First-principles data

compound  space group  system  functional  calculated band-gap energy [eV]  experiment
KYTe2  R-3m  on the lattice of KLaTe2  GW (G0W0 from PBEsol)  2.67  -
SrFe2As2  Fmmm, orthorhombic  -  DFT (PBEsol)  0.00  -
NbRe  Cmme, orthorhombic  -  revPBE  0.00  NbRe (phase not stated): band gap 0 eV (a metal, no gap)
BaPbF4  P4/mmm, tetragonal  -  HSE06 hybrid DFT  5.38  -
CuBr  P6_3mc, hexagonal  same cell size and shape as CuCl  DFT (PBEsol)  0.83  unstrained CuBr (cubic (Td), F-43m): band gap 3.08 eV (single crystal, direct)
Zn2STe  P3m1  +3% biaxial strain in the (0001) plane, other dimensions held  HSE06@PBE  1.05  unstrained ZnS0.5Te0.5 (alloy): band gap 2.36 eV
Pd2CuAu  P3m1, trigonal  same cell size and shape as Pd2CuIn  WC  0.00  -
PbAs2O6  P-31m, trigonal  same cell size and shape as PbSb2O6  DFT (PBEsol)  0.69  -
cubic diamond (C)  -  biaxially strained by +2% in the (001) plane, cell otherwise fixed  DFT (PBE)  3.55  unstrained C (diamond, Fd-3m): band gap 5.5 eV (300 K)
cubic GaP  -  biaxial ε∥ = -0.75%, (001) plane  GW (G0W0 from PBE)  1.98  unstrained GaP (zinc blende, F-43m): band gap 2.26 eV (indirect)
NaCl-type NaI  -  -  GW (G0W0 from PBEsol)  5.72  band gap 5.8 eV
CdGa2Se4  I-4, tetragonal  same cell size and shape as CdGa2S4  DFT (PBEsol)  1.48  unstrained CdGa2Se4 (I-4): band gap 2.43 eV